{"compound": "ScH3O3", "space_group": "P6_3/m, #176", "method": "B3LYP", "computed electronic band gap [eV]": 6.6}
{"compound": "GaP", "system": "cell parameters taken from InP", "method": "GFN1-xTB (tight binding)", "isotropic shear modulus μ (Hill approximation) [GPa]": 28.15, "Young's modulus E in the Hill approximation [GPa]": 64.21, "elastic tensor component C11 [GPa]": 62.91, "elastic tensor component C12 [GPa]": 13.17, "elastic tensor component C44 [GPa]": 30.59, "Poisson's ratio from the Hill-averaged bulk and shear moduli": 0.140, "lab value": "unstrained GaP (zincblende, F-43m): shear modulus 58 GPa (isotropic polycrystal average), Young's modulus 142.9 GPa (isotropic polycrystal average), Poisson's ratio 0.307"}
{"compound": "LiTaS3", "space_group": "R3c", "method": "DFT (PBE)", "ΔHf [eV atom⁻¹]": -1.0}
{"compound": "La2AlNiO6", "space_group": "P4/mmm, #123", "method": "DFT (PBEsol)", "remark": "doubtful", "maximum local spin moment [μ_B]": 0.161}
{"compound": "Li2BiSbO6", "space_group": "R3, #146", "system": "-1.6% isotropic strain within the (0001) plane", "method": "PET-OMAD-S (machine-learned potential)", "V/N [Å³/atom]": 12}
{"compound": "SnGeSi6", "space_group": "P-42m, #111", "system": "+2.25% strain applied along the [110] axis", "method": "PW91", "remark": "doubtful: the gap is so narrow that the bands may be crossed or inverted", "computed direct band gap [eV]": 0.145}
{"compound": "cubic perovskite RbMnF3", "method": "DFT (PBEsol)", "bulk modulus B0 [GPa]": 69, "lab value": "bulk modulus 67.5 GPa (single crystal, 300 K, from measured elastic constants, sound velocity)"}
{"compound": "Ti", "space_group": "P6/mmm", "system": "+3% biaxial strain in the (10-10) plane", "method": "MEAM (force field)", "V/N [Å³/atom]": 18, "lab value": "unstrained Ti (P63/mmc): volume 17.66 Å³/atom (diffraction)"}
{"compound": "Ge3Si3N8", "space_group": "P-6, #174", "system": "-2% isotropic strain within the (0001) plane", "method": "DFT (PBE)", "V/N [Å³/atom]": 11}
{"compound": "Bi2TeI2", "system": "2D sheet", "method": "PW91", "workfunction [eV]": 4.7}
{"compound": "Y3ScO6", "space_group": "R3", "system": "-0.5% biaxial strain in the (10-10) plane", "method": "DFT (PBEsol)", "V/N [Å³/atom]": 13}
{"compound": "4H-BaRuO3", "space_group": "P63/mmc", "method": "DFT (PBEsol)", "V/N [Å³/atom]": 13, "lab value": "BaRuO3 (R-3m): volume 13.78 Å³/atom (diffraction)"}